Calculated properties

DFT-LDA gives As2S2Se in R-3m, rhombohedral a mean atomic volume of 20.1 Å³/atom. DFT (PBEsol) predicts that rock-salt ScN in Fm-3m (-0.5% biaxial strain in the (001) plane) (remark: without LO-TO splitting) has an ω_max(Γ) of 320 cm-1. In the lab, ScN (Fm-3m) shows a highest zone-centre phonon of 340.7 cm⁻¹ (film, spectroscopic ellipsometry).